ClF3 (space group No. 2)
functional: r2SCAN+rVV10
average volume per atom: 14.2 Å³/atom
experiment: ClF3 (P21/c): volume 16.09 Å³/atom (diffraction)

AgTl2BS3 (space group No. 146)
functional: r2SCAN+rVV10
average volume per atom: 26.3 Å³/atom

GdBC (space group No. 65)
functional: r2SCAN meta-GGA
average volume per atom: 19.0 Å³/atom

CaAl2Se4 (space group I-4)
functional: r2SCAN+rVV10
average volume per atom: 25.9 Å³/atom

Sc3Ca2Ge2Si2 (space group No. 14)
functional: GGA-PBE
average volume per atom: 21.6 Å³/atom

KPt2Sn2 (space group R-3m)
functional: rev-vdW-DF2
average volume per atom: 27.7 Å³/atom

PbS (space group No. 62)
functional: r2SCAN+rVV10
average volume per atom: 26.1 Å³/atom
experiment: PbS (Fm-3m): volume 26.06 Å³/atom (250 K, diffraction)

Rh3Ca2O7 (space group No. 12)
functional: r2SCAN meta-GGA
average volume per atom: 11.0 Å³/atom